Calculated properties

[PBEsol] hexagonal-diamond Ge (space group P6_3/mmc, No. 194): calculated density = 5.291 g/cm3, average nearest-neighbor distance = 2.452 Å, cell parameter a = 3.999 Å, unit-cell edge length c = 6.584 Å, average Ge-site bond length (4 nearest neighbors) = 2.455 Å [expt.: Ge (P63/mmc): a = 3.986, c = 6.577 Å (nanostructure, synchrotron X-ray diffraction); Ge (α, Fd-3m): density = 5.32 g/cm³]
[PBEsol] TiIrCoNi (space group Pmmm, No. 47): calculated density = 12.16 g/cm3, average nearest-neighbor distance = 2.580 Å, cell parameter a = 3.634 Å, b lattice parameter = 3.664 Å, unit-cell edge length c = 3.668 Å, average Ti-site bond length (12 nearest neighbors) = 2.585 Å
[rev-vdW-DF2] MoSeTe (space group Pmmn): calculated density = 7.248 g/cm3, average nearest-neighbor distance = 2.603 Å, cell parameter a = 3.419 Å, b lattice parameter = 13.72 Å, unit-cell edge length c = 5.911 Å
[PBEsol] V4ZrN5 (space group R-3m): calculated density = 6.674 g/cm3, average nearest-neighbor distance = 2.061 Å, cell parameter a = 2.960 Å, unit-cell edge length c = 35.90 Å, average V-site bond length (6 nearest neighbors) = 2.055 Å
[LDA] MgIn2GeO6 (space group P-6m2, No. 187): calculated density = 6.095 g/cm3, average nearest-neighbor distance = 1.941 Å, cell parameter a = 3.405 Å, unit-cell edge length c = 11.47 Å, average Mg-site bond length (5 nearest neighbors) = 1.994 Å
[PBEsol] Fe4Co4CN (space group P4/mmm, No. 123): calculated density = 8.094 g/cm3, average nearest-neighbor distance = 1.987 Å, cell parameter a = 3.670 Å, unit-cell edge length c = 7.388 Å, average Fe-site bond length (2 nearest neighbors) = 1.841 Å
[rev-vdW-DF2] NiPS3 (space group C2/m): calculated density = 3.407 g/cm3, average nearest-neighbor distance = 2.124 Å, cell parameter a = 5.786 Å, b lattice parameter = 10.03 Å, unit-cell edge length c = 6.531 Å, conventional-cell β = 107.0 ° [expt.: a = 5.812 Å (on the paper's own axes)]
[PBE] zinc-blende GaAs (space group F-43m): calculated density = 5.005 g/cm3, average nearest-neighbor distance = 2.498 Å, cell parameter a = 5.769 Å, d_min(Ga–any atom) = 2.498 Å [expt.: density = 5.316 g/cm³ (zincblende, 300 K), a = 5.653 Å (zincblende, table headed low temperature)]
[PBE+D3(BJ)] Al4Se3S (space group P3m1): calculated density = 3.291 g/cm3, average nearest-neighbor distance = 2.417 Å, cell parameter a = 3.684 Å, unit-cell edge length c = 16.18 Å, average Al-site bond length (4 nearest neighbors) = 2.454 Å
[PBE] cubic Ba2BiTaO6, uniaxial strain ε = +0.75% along [001]: calculated density = 7.705 g/cm3, average nearest-neighbor distance = 2.249 Å, minimum distance from Bi to its nearest neighbors = 2.330 Å, d_max from Bi to its first coordination shell = 2.357 Å, strain averaged over the two transverse directions = -0.153 %
[PBEsol] Ti3SiS8 (space group C2/m, No. 12): calculated density = 3.344 g/cm3, average nearest-neighbor distance = 2.327 Å, cell parameter a = 10.59 Å, b lattice parameter = 6.777 Å, unit-cell edge length c = 5.925 Å, conventional-cell β = 90.62 °
[PBEsol] fluorite-type CoSi2 (space group Fm-3m), +0.8% biaxial strain in the (001) plane: calculated density = 5.064 g/cm3, average nearest-neighbor distance = 2.306 Å, minimum distance from Co to its nearest neighbors = 2.306 Å, d_max from Co to its first coordination shell = 2.306 Å, εzz (z normal to the (001) plane) = -0.930 % [expt.: unstrained CoSi2 (fluorite, Fm-3m): density = 4.94 g/cm³ (pycnometry)]
[PBEsol] CdSc2O4 (space group R3m, No. 160): calculated density = 4.755 g/cm3, average nearest-neighbor distance = 2.059 Å, cell parameter a = 6.316 Å, unit-cell edge length c = 16.15 Å, avg. 1NN shell distance (Sc site) = 2.092 Å
[PBEsol] Sr2ZrTiO6 (space group P4/mmm), P4/mmm order with 67% unlike pairs: calculated density = 5.272 g/cm3, average nearest-neighbor distance = 2.140 Å
[PBE] γ-Sn3N4: calculated density = 7.173 g/cm3, average nearest-neighbor distance = 2.146 Å, cell parameter a = 9.139 Å, avg. 1NN shell distance (Sn site) = 2.184 Å [expt.: density = 7.42 g/cm³ (γ, spinel), a = 9.014 Å (powder X-ray diffraction)]
[PBEsol] RuSe2 (space group Pnnm): calculated density = 7.977 g/cm3, average nearest-neighbor distance = 2.440 Å, cell parameter a = 4.846 Å, b lattice parameter = 5.939 Å, unit-cell edge length c = 3.747 Å, average Ru-site bond length (6 nearest neighbors) = 2.451 Å [expt.: RuSe2 (pyrite, Pa-3): density = 8.25 g/cm³]